Computed values

HSE run on PtV in Cmmm finished: wavenumber of the lowest-lying optical phonon at the Brillouin zone centre (negative if imaginary) = -32.78 cm⁻¹
GGA-PBEsol run on BiIr₄Hf₄Sb₃ in P4̄3m (remark: doubtful) finished: total (electronic + ionic) dielectric constant = 23
HSE run on LiZn2GaO4 in I-42m finished: unit-cell parameter a = 4.525 angstrom, unit cell dimension c = 8.889 angstrom, density = 4.953 g/cm^3, mean nearest-neighbor separation = 1.902 angstrom
GGA-PBEsol run on orthorhombic perovskite TiBaO₃ finished: wavenumber of the lowest-lying optical phonon at the Brillouin zone centre (negative if imaginary) = -73.06 cm⁻¹, mean electronic dielectric constant ε_∞ = 6.054, directionally averaged long-wavelength refractive index = 2.461 [lab value: refractive index = 2.395 (orthorhombic, at 589 nm, least principal value); TiBaO3 (tetragonal perovskite, P4mm): electronic permittivity = 5.3 (single crystal, ellipsometry)]
PET-OMAD-S (machine-learned potential) run on ordered Si₀.₅Ge₀.₅ in I2₁2₁2₁ (remark: without LO-TO splitting) finished: ω_max(Γ) = 470 cm⁻¹ [lab value: Si0.5Ge0.5 (diamond-type random alloy, Fd-3m): highest zone-centre phonon = 490 cm⁻¹ (film, 300 K, Raman scattering)]
r²SCAN run on V3ZnC2 in P63/mmc finished: volume = 11 Å3/atom
GGA-PBEsol run on ordered Ta₁.₅Nb₁.₅Pt in Pmm2 finished: N(E) within ~0.2 eV of E_F = 1.183 states/eV per atom, shear modulus (VRH average) = 97.06 GPa, Hill Young's modulus E_H = 255.7 GPa, ν_H = 0.317, longitudinal sound speed in the polycrystalline material = 4.937 km s⁻¹, aggregate shear-wave velocity V_S = 2.554 km s⁻¹
LDA run on fluorite-type CrO₂ finished: highest spin magnetic moment among all atomic sites = 1.985 Bohr magnetons
M06-SX run on ordered In₀.₅Al₀.₅As₀.₅Sb₀.₅ in Pmm2, at 0.5 GPa finished: theoretical band gap E_g = 0.9 eV
r²SCAN run on VSb₂ in I4/mcm (remark: without LO-TO splitting) finished: ω_max(Γ) = 237 cm⁻¹
GGA-PBEsol run on ZnHgCdTe₃ in Cm (remark: doubtful: the gap is so narrow that the bands may be inverted) finished: hole effective mass (harmonic mean over directions) = 0.068 m0
r²SCAN run on Al₂TiMg₅ in C222 finished: N(E) within ~0.2 eV of E_F = 0.475 states/eV per atom, spin polarization near E_F = -8.31 %, highest spin magnetic moment among all atomic sites = 1.513 Bohr magnetons